Calculated properties

* La2Ir2Ga (space group Immm): r2SCAN elastic constant (C11) 165 GPa, elastic constant (C12) 75.0 GPa, elastic constant (C13) 101 GPa, elastic constant (C22) 173 GPa, elastic constant (C23) 69.7 GPa, elastic constant (C33) 144 GPa
* Sr2MnMoO6 (space group P1): HSE06 sizes of the largest moments within atomic spheres (Mn) 4.07 μB, sizes of the largest moments within atomic spheres (Mo) 0.47 μB; vs measured: Sr2MnMoO6 (P21/c): ordered moment = 4.17 μB (for Mn, 1.8 K, neutron powder diffraction)
* Sr2Au7Ga2 (space group C2/m): r2SCAN colour CIELAB (L*) 84, colour CIELAB (a*) 0.00, colour CIELAB (b*) 6, colour CIELAB (C*) 6
* cuprostibite (Cu2Sb): r2SCAN mean interband ε2 from 800 to 2500 nm 24
* KNaCmF6 (space group P-3): r2SCAN site moments (Cm) 5.63 μB
* RbMnRu2O8 (space group P-1): r2SCAN electron density of states mass 5.5 m_e, effective density of conduction states at 300 K 3.3e+20 per cm³, distance to the next conduction band of its spin 0.07 eV, hole mass 2.1 m_e, hole density of states mass 6.0 m_e, effective density of valence states at 300 K 3.7e+20 per cm³
* C18H20O4 (space group P-1): r2SCAN+rVV10 distance to the next valence band 0.00 eV
* Sr3PdSn3 (space group C2/m), Sn-119 Mossbauer data: r2SCAN mean isomer shift against CaSnO3 or SnO2 1.99 mm/s